crystal  symmetry  system  measured  functional  remark  result
Ge3SiC4  P-6m2  -2% uniaxial strain along [11-20]  -  GW (G₀W₀@r2SCAN)  -  theoretical min. direct gap 2.236 eV
KNaMgCdBi$_2$  Pmm2  -  -  hybrid DFT (HSE06)  -  theoretical min. direct gap 0.183 eV
C$_4$Cl$_3$CoO$_4$Si  R3  -  -  DFT (r2SCAN)  -  theoretical min. direct gap 4.158 eV
Sn3SiS4Se4  P2/m  -  -  GW (G₀W₀@r2SCAN)  -  theoretical min. direct gap 1.866 eV
Ca3PbH2  Cmcm  -  -  DFT (PBEsol)  doubtful: the gap is so narrow that the bands may be crossed or inverted  theoretical min. direct gap 0.036 eV
PbS  P6$_3$mc  ε$_{biax}$ = -2% in the (0001) plane  unstrained PbS (rocksalt, Fm-3m): smallest direct gap = 0.41 eV (300 K, direct)  hybrid DFT (HSE06)  -  theoretical min. direct gap 0.975 eV
BaBiSbO$_6$  P312  in the unit cell of BaBiAsO$_6$  -  PBEsol+D3(BJ)  -  theoretical min. direct gap 2.158 eV
Sn$_2$Pb$_2$GeSTe$_4$  Imm2  under biaxial strain of +1% in the (001) plane, other dimensions fixed  -  DFT-LDA  -  theoretical min. direct gap 0.745 eV
PbZrO$_3$  Amm2  +1.5% [001] uniaxial strain  -  hybrid DFT (HSE06)  -  theoretical min. direct gap 4.045 eV; hole conductivity effective mass (directional harmonic mean) 0.577 mₑ; energy relative to the unstrained structure 1.423 meV per atom; uniaxial stress (+ tensile, − compressive) 2.053 GPa
C$_{12}$H$_8$O$_2$S  C2/c  under an applied pressure of 1.5 GPa  -  GAM  -  theoretical min. direct gap 2.844 eV
Ag2GeS3  Cmc21  +2.4% biaxial strain in the (100) plane  unstrained Ag2GeS3 (Cmc21): smallest direct gap = 2.13 eV (powder, UV-vis diffuse reflectance)  GW (G₀W₀@r2SCAN)  -  theoretical min. direct gap 1.706 eV
ZnMoO$_4$  I4$_1$/a  -  ZnMoO4 (wolframite, P2/c): band gap = 3.22 eV  DD-r2SCANH  -  theoretical min. direct gap 3.598 eV
ZrMoWO$_8$  Cm  -  -  GW (G₀W₀@HSE06)  -  theoretical min. direct gap 5.060 eV
Cs$_2$InCl$_5$  P4/mmm  +0.5% [100] uniaxial strain  -  MN12-SX  -  theoretical min. direct gap 3.828 eV
MgGeS$_3$  C2/c  -  -  DFT (PBEsol)  -  theoretical min. direct gap 1.484 eV
Cu4Cl2IBr  I-4  -  -  GFN1-xTB (tight binding)  -  theoretical min. direct gap 2.032 eV
La$_2$AlInO$_6$  R$\bar{3}$  -  -  QSGW  -  theoretical min. direct gap 7.237 eV; optical transition energy (median) 11.44 eV
CuInSnTeSe3  P1  +2.4% uniaxial strain along [010]  -  DFT-LDA  -  theoretical min. direct gap 0.290 eV
Mg$_2$SiO$_4$  Cmc2$_1$  -  Mg2SiO4 (forsterite, olivine, Pnma): band gap = 8.8 eV (approximate)  hybrid DFT (HSE06)  -  theoretical min. direct gap 6.782 eV
Sr$_2$MgH$_6$  P$\bar{3}$m1  -  -  DFT-LDA  -  theoretical min. direct gap 2.838 eV
C$_{13}$H$_{10}$N$_4$O$_5$  C2  ε$_{biax}$ = -1.5% in the (010) plane  -  HISS  -  theoretical min. direct gap 3.401 eV
CsRb2ReO4  I-4  -3.6% uniaxial strain along [110]  -  r2SCANh  -  theoretical min. direct gap 3.118 eV
LiAuH2S2  Pm  -  -  GW (G₀W₀@PBE)  -  theoretical min. direct gap 1.679 eV
CuInC$_4$N$_4$  P$\bar{4}$3m  -  -  LAK  -  theoretical min. direct gap 3.262 eV
Br  Cmce  -  -  HSE06+D3(BJ)  -  theoretical min. direct gap 2.615 eV
HfZr$_2$S$_6$  P$\bar{3}$1m  in the unit cell of HfTi$_2$S$_6$  -  r2SCAN+D3(BJ)  -  theoretical min. direct gap 1.574 eV
Be$_2$CuScTe$_4$  I$\bar{4}$2m  -  -  MS2  -  theoretical min. direct gap 1.647 eV
BiNbO$_4$  Cmc2$_1$  -  BiNbO4 (P-1): band gap = 3.36 eV (powder, diffuse reflectance)  hybrid DFT (HSE06)  -  theoretical min. direct gap 3.991 eV
CaSnCl$_6$  P312  -  -  DFT (r2SCAN)  -  theoretical min. direct gap 3.140 eV
CaAu$_2$GeS$_2$Se$_2$  C2  ε$_{biax}$ = +2.4% in the (100) plane  -  TASK  -  theoretical min. direct gap 2.016 eV
Mg$_6$TiS$_8$  Fm$\bar{3}$m  -  -  DFT (r2SCAN)  -  theoretical min. direct gap 1.648 eV
Ti$_4$ZrS$_{10}$  P$\bar{3}$m1  -  -  HSE06+D3(BJ)  -  theoretical min. direct gap 1.210 eV